First-principles data

AlGa5As6 (P3m1, No. 156) was studied in HSE06+D3(BJ), where its theoretical E_gap equals 1.42 eV.

GeSnO4 (Cmmm, No. 65) was studied in MS2 (remark: without LO-TO splitting), where its highest Γ-point phonon frequency equals 801 1/cm.

zinc-blende MoN was studied in r2SCAN meta-GGA, where its mass density equals 7.364 g cm⁻³, its avg. NN distance rNN equals 2.004 Å, its cell parameter a equals 4.629 Å and its minimum Mo–neighbor distance d_min equals 2.004 Å. When MoN (hexagonal) is measured, the density is 9.2 g/cm³ (298 K).

A sheet of Ge was studied in DFT (PBEsol), where its N(E) within ~0.2 eV of EF equals 0.124 states/eV per atom.

Zr2HfO6 (Immm, No. 71) was studied in DFT (PBEsol), where its conduction-band effective mass equals 0.80 m_0.

Within WC, ZnMg5O6 (C2/m, No. 12) (-2% equibiaxial strain in (001)) is found to have a theoretical smallest direct gap of 3.805 eV.

Zr4CuLiSb6 (I-42m, No. 121) (-3% strain applied along the [110] axis) was studied in r2SCAN meta-GGA, where its N(E) within ~0.4 eV of EF equals 0.496 states/eV per atom.

Within DFT (PBE), In2AlNAs2 (P3m1) is found to have an atomic volume of 22.6 A^3/atom.

Within SevenNet-l3i5 (machine-learned potential), MoSi2-type CuHf2 (I4/mmm, No. 139) is found to have an atomic volume of 18.7 A^3/atom. In the lab, it shows a volume of 18.64 Å³/atom (diffraction).

CdNiCl4 (C2/m) (+2.4% uniaxial strain along [010]) was studied in rVV10, where its maximum first-shell bond length around chlorine equals 2.663 Å and its mean lateral strain ε_lat equals -0.694 %.

hcp Co (P63/mmc, No. 194) (+1.6% equibiaxial strain in (0001)) was studied in PW91, where its magnetic moment equals 1.55 μB per atom. Measurements on unstrained Co (P63/mmc) find a saturation moment per atom of 1.72 μB (bulk).

Within PET-MAD-S 1.6+D3(BJ) (machine-learned potential), PbS2 (P42/nmc) is found to have an atomic volume of 26.4 A^3/atom.

TiZrBa2O6 (P4/mmm, No. 123) (input structure in space group P4/mmm) was studied in DFT (PBEsol), where its atomic volume equals 13.7 A^3/atom.

Within GFN1-xTB (tight binding), BP (P63/mmc, No. 194) is found to have a C44 of 2.49 GPa and a ν_VRH of 0.282. When BP (F-43m) is measured, the Poisson's ratio is 0.19.

Within DFT (PBEsol), rock-salt BaO (Fm-3m, No. 225) (at 4 GPa) is found to have a direction-averaged hole mass mh (harmonic mean) of 0.913 m_0.

ReMoS6 (P4/m, No. 83) was studied in DFT (PBEsol), where its atomic volume equals 20.2 A^3/atom.

FeLaO3 (R-3c, No. 167) ((0001)-layered antiferromagnetic order) was studied in DFT (PBEsol) (remark: doubtful), where its total energy with respect to the ferromagnetically initialised solution equals 73.84 meV per Fe atom.

AlGa5Sb6 (Cm, No. 8) was studied in DFT (PBEsol), where its cell parameter a equals 14.36 Å, its unit-cell edge length b equals 4.332 Å, its c-axis lattice parameter equals 12.24 Å, its mass density equals 5.331 g cm⁻³, its avg. NN distance rNN equals 2.649 Å and its conventional unit-cell parameter β equals 115.2 °.

Within PW91, α-Ta2C (P-3m1, No. 164) (-2% equibiaxial strain in (0001)) is found to have an atomic volume of 13.6 A^3/atom. Experiment gives unstrained Ta2C (P-3m1) a volume of 13.77 Å³/atom (293 K, diffraction).

ZrHf (Pm-3m, No. 221) was studied in DFT (PBE), where its atomic volume equals 22.5 A^3/atom.

Within HSE06 hybrid DFT, cubic AlLaO3 (Pm-3m, No. 221) (+1.5% equibiaxial strain in (111)) is found to have a theoretical E_gap of 4.72 eV. When unstrained AlLaO3 (amorphous) is measured, the band gap is 5.6 eV.

alpha-WC was studied in DFT (PBE) (remark: without LO-TO splitting), where its highest Γ-point phonon frequency equals 610 1/cm.

Pb2CdSrS6 (I-42m, No. 121) was studied in DFT (PBEsol), where its N(E) within ~0.2 eV of EF equals 0.205 states/eV per atom.

Within PET-MAD-S 1.6 (machine-learned potential), InGa4AlP6 (P3m1) (remark: without LO-TO splitting) is found to have a highest Γ-point phonon frequency of 455 1/cm.

rock-salt TiN (-0.8% strain applied along the [111] axis) was studied in r2SCAN meta-GGA, where its N(E) within ~0.2 eV of EF equals 0.396 states/eV per atom and its mean Fermi velocity ⟨vF⟩ equals 7.458 10⁵ m/s.

TaP (P-6m2, No. 187) was studied in DFT (PBEsol), where its ΔEf equals -1.01 eV/atom.

Within WC, ScInN2 (P4/mmm) (remark: doubtful) is found to have a direction-averaged hole mass mh (harmonic mean) of 0.525 m_0.

Within r2SCAN meta-GGA, NiPt3Ti4Ge4 (R3m, No. 160) is found to have a direction-averaged hole mass mh (harmonic mean) of 0.735 m_0.

VOCl (Pmmn, No. 59) ((001) biaxial strain, ε∥ = +2.25%, ε⊥ = 0) was studied in r2SCAN+rVV10, where its magnetic moment equals 0.67 μB per atom.

Within DFT (PBE), AlIn3P4 (P3m1, No. 156) is found to have a mass density of 4.122 g cm⁻³, an avg. NN distance rNN of 2.499 Å, a cell parameter a of 4.122 Å, a c-axis lattice parameter of 13.56 Å and an average first-shell bond length around the P site of 2.527 Å.

Within DFT-LDA, Zn4CdSeTe4 (R-3m, No. 166) (remark: doubtful) is found to have a N(E) within ~0.2 eV of EF of 0.365 states/eV per atom.

Within r2SCAN meta-GGA, Ta2O5 (Cmmm) (+2.25% biaxial strain in the (001) plane) is found to have a lowest zone-center optical phonon frequency (negative if imaginary) of -105.0 1/cm, an average ε∞ of 4.915 and a directionally averaged long-wavelength refractive index of 2.217. In experiments on unstrained Ta2O5 (phase not stated), the electronic permittivity is 4.84 (refractive index squared) and the refractive index is 2.28 (at 400 nm).